{"compound": "(100)-oriented orthorhombic Na2LiTe3 surface", "space_group": "Cmcm", "system": "14.1 Å film", "method": "PET-MAD-S 1.6 (machine-learned potential)", "surface energy per unit area [J/m2]": 0.34}
{"compound": "cubic molybdenum (Mo)", "space_group": "Im-3m", "system": "(311) face, 4.7 Å film", "method": "spline MEAM (force field)", "surface energy per unit area [J/m2]": 3.08, "lab value": "Mo (Im-3m): mean surface energy 1.96 J/m² (solid at melting point)"}
{"compound": "rutile tin(IV) oxide", "system": "In substituting for Sn (In_Sn), 1 in 8", "method": "LDA", "calculated widest gap in the density of states around EF [eV]": 0.983, "calculated gap between the highest occupied and lowest unoccupied levels [eV]": 0.000, "lab value": "undoped SnO2 (rutile, P42/mnm): band gap 3.7 eV"}
{"compound": "trigonal AlBN2", "space_group": "P3m1", "method": "GGA-PBEsol", "cell volume per atom [Å^3/atom]": 8.2}
{"compound": "trigonal InGaSSe", "space_group": "P3m1", "system": "2D slab, 3 layers", "method": "PBE+D3(BJ)", "effective mass of electrons [m_e]": 0.19}
{"compound": "rhombohedral GaAl3O6", "space_group": "R3", "system": "neutral Al vacancy (V_Al) (site 3 of 3), 40-atom cell, from the pure elements", "method": "GGA-PBE", "remark": "doubtful: it includes the strain energy of another functional's geometry", "ΔEf [eV]": 11.75}
{"compound": "1T-chromium ditelluride", "system": "2D slab, 4 layers", "method": "LDA", "electronic DOS in a window of about ±0.2 eV centered on the Fermi energy [states/eV per atom]": 0.556, "spin polarisation near the Fermi level [%]": 51.96, "largest atomic spin magnetic moment [μ_B]": 3.085}
{"compound": "(100)-oriented tetragonal Pd3Ag surface", "space_group": "I4/mmm", "system": "3.9 Å film", "method": "r²SCAN", "electronic DOS in a window of about ±0.2 eV centered on the Fermi energy [states/eV per atom]": 1.272}
{"compound": "WSO6", "space_group": "R-3", "method": "GGA-PBE", "cell volume per atom [Å^3/atom]": 10.3}
{"compound": "trigonal PtNi2", "space_group": "P-3m1", "system": "Al substituting for Ni (Al_Ni), 12.5% Al", "method": "GGA-PBEsol", "unit-cell parameter a [Å]": 2.637, "lattice constant c [Å]": 6.186, "average bond length at the dopant site (12 nearest neighbors) [Å]": 2.589, "change in average atomic volume [%]": 1.141}
{"compound": "LuYO3", "space_group": "P2/m", "method": "SevenNet-l3i5 (machine-learned potential)", "isotropic shear modulus μ (Hill approximation) [GPa]": 39.98, "Young's modulus E in the Hill approximation [GPa]": 109.9, "largest normal-mode wavenumber at the simulation cell's Brillouin-zone center [cm^-1]": 588.1, "Voigt-Reuss-Hill Poisson ratio ν_VRH": 0.374, "polycrystalline P-wave velocity [km/s]": 5.058, "transverse elastic wave velocity in the polycrystal [km/s]": 2.269}
{"compound": "monoclinic Tl3AsSeS2", "space_group": "Cm", "method": "PET-OMAD-S (machine-learned potential)", "bulk modulus K [GPa]": 25}
{"compound": "Ti2NbTa2C5", "space_group": "C2/m", "method": "PET-OMat-S (machine-learned potential)", "formation energy per atom [eV atom⁻¹]": -0.76}
{"compound": "scheelite-type KO4I", "method": "GGA-PBE", "cell volume per atom [Å^3/atom]": 18.6, "lab value": "volume 17.49 Å³/atom (diffraction)"}
{"compound": "rhombohedral In4GaAs2Sb3", "space_group": "R3m", "method": "MACE-MPA-0 (machine-learned potential)", "bulk modulus K [GPa]": 45}
{"compound": "triclinic SnGeS3Se", "space_group": "P1", "system": "As substituting for S (As_S) (site 1 of 3), 1 in 18", "method": "r²SCAN", "unit-cell parameter a [Å]": 5.798, "unit-cell edge length b [Å]": 5.884, "lattice constant c [Å]": 6.278, "average bond length at the dopant site (2 nearest neighbors) [Å]": 2.521, "change in average atomic volume [%]": -0.217}
{"compound": "orthorhombic lead dibromide (PbBr2)", "space_group": "Cmce", "system": "2D slab, 3 layers", "method": "HSE06@PBE", "electron affinity [eV]": 4.03}
{"compound": "CoNiGeSi", "space_group": "Pmc21", "system": "(010) surface, 5.9 Å film", "method": "GGA-PBE", "surface energy per unit area [J/m2]": 1.94}
{"compound": "orthorhombic thallium lead triiodide (TlPbI3)", "space_group": "Cmcm", "method": "GGA-PBE", "cell volume per atom [Å^3/atom]": 43.6, "lab value": "volume 40.81 Å³/atom (diffraction)"}
{"compound": "(11-20)-oriented hexagonal ZrBeSi surface", "space_group": "P6_3/mmc", "system": "7.4 Å film", "method": "PET-OMat-S (machine-learned potential)", "surface energy per unit area [J/m2]": 2.16}
{"compound": "AuAsO3", "space_group": "C2/c", "method": "PBE+D4", "remark": "doubtful: it includes the strain energy of another functional's geometry", "formation energy per atom [eV atom⁻¹]": -0.46}
{"compound": "4H-carborundum", "system": "neutral C vacancy (V_C) (site 2 of 2), 72-atom cell", "method": "HSE", "remark": "doubtful", "net spin magnetic moment per cell [μ_B]": 0.500, "largest atomic spin magnetic moment [μ_B]": 0.060}
{"compound": "hexagonal WMo2C3", "space_group": "P-6m2", "system": "neutral interstitial N atom (N_i), 24-atom cell, from the pure elements", "method": "LAK", "remark": "doubtful: it includes the strain energy of another functional's geometry", "ΔEf [eV]": 4.46}
{"compound": "MoSi2-type HfPd2", "system": "neutral Pd vacancy (V_Pd), under +2.4% of biaxial strain in the (001) plane, 27-atom cell, Pd-rich", "method": "SevenNet-l3i5 (machine-learned potential)", "ΔEf [eV]": 1.85}